Computed values

When a (11-20) slab of hexagonal MoZr₃N₄ (space group P-6m2, No. 187) (6.2-Å-thick slab) is calculated with PBE, the calculated electronic band gap is 0.00 eV.
When the (101) surface of W2B (space group I4/mcm) (7.2 Å film) is calculated with LDA, the calculated electronic band gap is 0.00 eV. Experimentally, bulk W2B (I4/mcm) has a band gap of 0 eV (a metal, no gap).
We ran PBE0@PBE on tetragonal ordered Mg₀.₅Cd₀.₅Se (space group I-42d, No. 122) and found that its calculated electronic band gap is 3.15 eV.
When hexagonal ZnLiSb is calculated with HSE06@PBE, the calculated electronic band gap is 0.93 eV.
When monoclinic ordered Hf₀.₅Zr₀.₅O₂ (space group C2/m, No. 12) is calculated with HSE06@PBE, the calculated electronic band gap is 6.09 eV.
We ran MS2 on orthorhombic InAgTe₂ (space group Fdd2, No. 43) and found that its calculated electronic band gap is 0.35 eV. In experiments on InAgTe2 (I-42d), the band gap is 1.04 eV.
We ran PBE+D4 on a two-dimensional crystal of rhombohedral GaBiCS (space group R3m, No. 160) (3-layer stack) (remark: doubtful: so small a gap may close between the k-points) and found that its calculated electronic band gap is 0.02 eV.
When HfZrTi2O8 (space group P2) is calculated with HSE06, the calculated electronic band gap is 4.30 eV.